[HSE06 hybrid DFT] CaZn2Sb2 (space group P-3m1, #164): theoretical VBM–CBM gap = 0.44 eV; vs expt.: band gap = 0.26 eV (polycrystal, thermal gap from the Seebeck maximum)